We ran hybrid DFT (HSE06) on Mg₂CaBN₃ (P6₃/mmc, No. 194) (-1% (0001) biaxial strain) and found that its calculated smallest direct gap is 2.036 eV, its energy relative to the unstrained cell is 1.722 meV/atom and its mean in-plane stress, positive in tension is -1.969 GPa. When Zr₆CdAg (Pm-3, No. 200) is calculated with DFT (r2SCAN), the phonon-limited resistivity at 300 K is 55.5 μΩ cm. When Pd₃PtAg₂S₆ (P-3m1, No. 164) (at 16 GPa) is calculated with DFT (r2SCAN), the volume is 15.9 Å³ per atom. When ZrAuIn (P6₃mc, No. 186) is calculated with hybrid DFT (HSE06), the calculated band gap is 0.00 eV. When RbBaBO3 (C2/m) is calculated with OFR2, the volume is 16.2 Å³ per atom. We ran DFT (r2SCAN) on LaYCo (Immm, No. 71) and found that its lowest optical phonon at the zone centre (negative if imaginary) is 54.82 cm⁻¹. When SrEuCu₂As₂ (P-3m1, No. 164) (lattice fixed to that of SrCaCu₂As₂) is calculated with DFT (PBEsol), the magnetic moment is 1.17 μB per atom. We ran MACE-MPA-0 (machine-learned potential) on Ba₂YZrO₆ (C2/m, No. 12) (-2.4% (001) biaxial strain) and found that its energy relative to the unstrained cell is 9.526 meV/atom and its mean in-plane stress, positive in tension is -3.952 GPa. We ran DFT (PBEsol) on Ba₃CoN₂O (P4/mmm, No. 123) and found that its volume is 20.5 Å³ per atom. When WMo₈ (I4/mmm, No. 139) (+3.6% biaxial strain in (100), no Poisson relaxation) is calculated with EAM (force field) (remark: without LO-TO splitting), the highest zone-center phonon is 229 cm⁻¹. We ran DFT (r2SCAN) on Ni3Ga2In (P4/mmm) and found that its calculated band gap is 0.00 eV. We ran DFT (r2SCAN) on NiAl₂ (P-3m1, No. 164) and found that its resistivity times mean free path, ρλ (in the basal plane) is 10.11 10⁻¹⁶ Ω m² and its resistivity times mean free path, ρλ (along c) is 9.037 10⁻¹⁶ Ω m². We ran DFT-LDA on MoNi (Pmma, No. 51) (+4.5% [001]/[100] shear strain) and found that its calculated band gap is 0.00 eV. We ran DFT (PBEsol) on MgTaZn₂ (Fm-3m, No. 225) and found that its bulk modulus is 110 GPa. We ran rVV10 on YCoH6 (R-3m) and found that its bulk modulus is 83 GPa. When Ba₄As (Pm-3m, No. 221) is calculated with LAK, the density of states within about 0.2 eV of the Fermi level is 0.889 states/eV per atom. When TlZnRhI6 (P312) is calculated with revPBE0 (remark: without LO-TO splitting), the highest zone-center phonon is 204 cm⁻¹. We ran DD-r2SCANH on Ba₃SrTa₂O₉ (P-3m1, No. 164) and found that its calculated smallest direct gap is 6.114 eV. When RhAl₂ (Cmcm, No. 63) is calculated with DFT (r2SCAN), the calculated band gap is 0.00 eV. When Ta₄Mo₃ (P6/mmm, No. 191) is calculated with rSCAN, the density of states within about 0.4 eV of the Fermi level is 0.780 states/eV per atom. When Nb₄Ta₄SiGe₃ (Amm2, No. 38) is calculated with MACE-MPA-0 (machine-learned potential), the volume is 17.2 Å³ per atom. Experiment gives unstrained NaInO2 (rhombohedral delafossite, R-3m) a band gap of 3.9 eV (powder, diffuse reflectance spectroscopy). When NaInO2 (P63/mmc) (on the lattice of NaYO2) is calculated with r2SCAN+rVV10+SOC, the calculated smallest direct gap is 2.085 eV. We ran DFT (r2SCAN) on KPS₃ (Immm, No. 71) and found that its density is 2.081 g/cm³, its mean distance to the nearest neighbour is 2.300 Å, its lattice constant a is 6.912 Å, its lattice constant b is 8.365 Å, its lattice constant c is 9.177 Å and its mean distance from K to its 13 nearest neighbours is 3.622 Å. When NaGaGeS₄ (I-4, No. 82) is calculated with hybrid DFT (HSE06), the formation energy is -0.78 eV per atom. We ran HSE06+BSE on RbMgTlF4 (I4mm) and found that its binding energy of the lowest direct exciton is 0.975 eV, its energy of the lowest bright exciton is 4.377 eV and its refractive index at 589 nm with excitons is 1.809. We ran DFT (PBEsol) on FeNi₃B₂ (Fmm2, No. 42) (remark: not the ground state) and found that its lowest optical phonon at the zone centre (negative if imaginary) is 145.6 cm⁻¹. We ran hybrid DFT (HSE06) on In₅AlP₄As₂ (P3m1, No. 156) and found that its calculated band gap is 0.86 eV. As measured, KAuS (Cmcm) has a volume of 26.89 Å³/atom (diffraction). When KAuS (Cmcm, No. 63) is calculated with hybrid DFT (HSE06) (remark: doubtful: it relaxed to a cell whose proportions differ from the given one's by over 8%), the volume is 29.0 Å³ per atom. We ran PET-OMat-S (machine-learned potential) on Ti₂IrSi₃ (P4/mmm, No. 123) and found that its formation energy is -0.49 eV per atom. As measured, BaTiO3 (R3m) at ambient pressure has a volume of 12.83 Å³/atom (diffraction). We ran rigid-ion Morse (force field) on rhombohedral BaTiO3 (R3m) (at 4 GPa) (remark: doubtful) and found that its volume is 12.5 Å³ per atom. We ran DFT (PBEsol) on Pb2GaNbO6 (P4/mmm) and found that its lowest optical phonon at the zone centre (negative if imaginary) is -123.5 cm⁻¹. When HfPb₂ (P2₁/m, No. 11) is calculated with DFT (r2SCAN), the calculated band gap is 0.00 eV.